{"compound": "hafnium molybdenum oxide (HfMoO₅)", "space_group": "Pm", "method": "GGA-PBEsol", "volume [Å³ per atom]": 13.5}
{"compound": "iron rhodium", "system": "(110) thin film, ~10 Å thick, outermost Fe replaced by Mn", "method": "GGA-PBEsol", "calculated band gap [eV]": 0.00}
{"compound": "boron thiophosphate", "space_group": "I222", "system": "neutral point defect Vac_B, in-plane strain: +2.4% biaxial, plane: (001), cell size: 36 atoms, μ_i = μ_i(pure element)", "method": "rev-vdW-DF2", "formation energy [eV]": 3.70}
{"compound": "Si₄Ge₃Sn", "space_group": "P1", "method": "GGA-PBE", "lattice constant a [Å]": 4.043, "lattice constant b [Å]": 7.010, "lattice constant c [Å]": 7.015}
{"compound": "Zr2TiN3", "space_group": "I4/mmm", "system": "(001) surface, 6.8 Å film", "method": "GGA-PBEsol", "work function [eV]": 2.25}
{"compound": "cadmium zinc telluride (CdZn₂Te₃)", "space_group": "P3m1", "system": "(112̄0) slab, 8.7-Å-thick slab", "method": "PBE0@PBE", "ionization energy [eV]": 6.05}
{"compound": "Nb₂W₂CN₃", "space_group": "Pm", "system": "point defect Mo_W (next to 2 C and 4 N), 1 in every 6 substituted", "method": "PET-OMat-S (machine-learned potential)", "substitution energy [eV]": -0.20}
{"compound": "alpha-silicon nitride", "system": "point defect Ga_Si (site 1 of 2), 1 in every 12 substituted", "method": "PW91", "remark": "doubtful", "net spin moment of the cell [μB]": 0.498, "largest spin moment on one atom [μB]": 0.094}
{"compound": "beryllium zinc telluride (Be₃ZnTe₄)", "space_group": "R3m", "system": "point defect Al_Be (site 1 of 3), 1 in every 12 substituted", "method": "DFT-LDA", "calculated widest gap near the Fermi level [eV]": 1.520, "calculated gap between filled and empty levels [eV]": 0.000}
{"compound": "SnGeS₄", "space_group": "P2/m", "method": "PET-MAD-S 1.6+D3(BJ) (machine-learned potential)", "shear modulus (Hill average) [GPa]": 22.21, "Young's modulus (Hill average) [GPa]": 56.58, "Poisson's ratio (Hill average)": 0.274}
{"compound": "(100)-oriented HZO surface", "space_group": "Pmmn", "system": "5.4-Å-thick slab", "method": "PBE0@PBE", "calculated smallest direct gap [eV]": 5.062}
{"compound": "MnCrAl2O4Cl4", "space_group": "Fmm2", "system": "sheet, 1 layer", "method": "r²SCAN+rVV10", "magnetic moment [μB per atom]": 0.58}
{"compound": "zirconium", "system": "(101̄0) thin film, thickness ≈ 11 Å", "method": "GGA-PBEsol", "density of states within about 0.2 eV of the Fermi level [states/eV per atom]": 1.406}
{"compound": "copper zinc oxide (CuZnO₂)", "space_group": "P3m1", "method": "GGA-PBE", "lattice constant a [Å]": 3.236, "lattice constant c [Å]": 5.336}
{"compound": "(112̄0)-oriented InGaNAs surface", "space_group": "P3m1", "system": "7.4-Å-thick slab", "method": "RPBE+D3", "remark": "doubtful: it includes the strain energy of another functional's geometry", "surface energy [J/m²]": 0.10}
{"compound": "BiSbSeTe₂", "space_group": "Pm", "method": "HSE06@PBE", "calculated band gap [eV]": 0.21}
{"compound": "Ga₄Se₃S", "space_group": "P3m1", "method": "PBE+D3(BJ)", "lattice constant a [Å]": 3.731, "lattice constant c [Å]": 15.71}
{"compound": "HfZrN2Cl2", "system": "sheet", "method": "HSE06@PBE", "calculated widest gap near the Fermi level [eV]": 3.351, "calculated gap between filled and empty levels [eV]": 3.351}
{"compound": "Pt-Al compound Pt₂Al₃", "space_group": "P3̄m1", "system": "(101̄0) slab, 10.9-Å-thick slab", "method": "DFT-LDA", "remark": "doubtful: it includes the strain energy of another functional's geometry", "surface energy [J/m²]": 2.37}
{"compound": "SnGe2", "space_group": "P-3m1", "system": "(10-11) surface, 10.5 Å film, hydrogen-capped", "method": "GGA-PBEsol", "calculated band gap [eV]": 0.00}
{"compound": "MoSi2C3", "space_group": "P3m1", "system": "neutral C vacancy (site 2 of 6), 48-atom cell, from the pure elements", "method": "revPBE", "remark": "doubtful: it includes the strain energy of another functional's geometry", "formation energy [eV]": 3.29}
{"compound": "NaAg₂Br₂I", "space_group": "P3m1", "system": "neutral point defect Agᵢ, supercell of 24 atoms", "method": "GGA-PBEsol", "calculated widest gap near the Fermi level [eV]": 0.916, "calculated gap between filled and empty levels [eV]": 0.000}
{"compound": "SnPb3", "space_group": "P3m1", "method": "DFT-LDA", "density of states within about 0.4 eV of the Fermi level [states/eV per atom]": 0.286}
{"compound": "aluminum gallium oxide (AlGaO₃)", "space_group": "R3̄", "system": "(0001) slab, 17.7-Å-thick slab", "method": "GGA-PBEsol", "surface energy [J/m²]": 1.12}
{"compound": "CsPbBr3", "space_group": "Pnma", "system": "(010) surface, 9.0 Å film", "observed": "CsPbBr3 (perovskite, Pnma): ionisation energy 5.5 eV (film, ultraviolet photoelectron spectroscopy)", "method": "PBE+D3(BJ)", "ionization energy [eV]": 5.80}
{"compound": "(110)-oriented niobium phosphide surface", "space_group": "I4₁md", "system": "10.6-Å-thick slab", "method": "WC", "remark": "doubtful: it includes the strain energy of another functional's geometry", "surface energy [J/m²]": 2.46}
{"compound": "CuAu-ordered AlGaN₂", "space_group": "P4̄m2", "system": "point defect Ge_N, 1 in every 16 substituted", "method": "PET-OMat-S (machine-learned potential)", "substitution energy [eV]": 6.32}
{"compound": "tungsten chromium silicide (WCr₂Si₆)", "space_group": "C222", "system": "(001) slab, 12.8-Å-thick slab", "method": "MACE-MPA-0 (machine-learned potential)", "surface energy [J/m²]": 1.75}
{"compound": "Li8Cd4SnPd3", "space_group": "Pm-3m", "method": "DFT-LDA", "density of states within about 0.4 eV of the Fermi level [states/eV per atom]": 0.259}
{"compound": "zinc-blende InSb", "space_group": "F-43m", "system": "(110) surface, 18.8 Å film", "observed": "ionisation energy 4.77 eV (single crystal, (110) face, photoelectric threshold)", "method": "r²SCAN", "ionization energy [eV]": 4.72}
{"compound": "rutile-type ZrO2", "space_group": "P42/mnm", "system": "(100) surface, 9.7 Å film", "method": "DFT-LDA", "ionization energy [eV]": 7.88}
{"compound": "In2Al3P4As", "space_group": "R3m", "system": "(11-20) surface, 8.0 Å film", "method": "GGA-PBEsol", "mean distance to the nearest neighbour [Å]": 2.388, "distance between the film's outermost nuclei [Å]": 6.753, "shortest distance between two atoms [Å]": 2.320}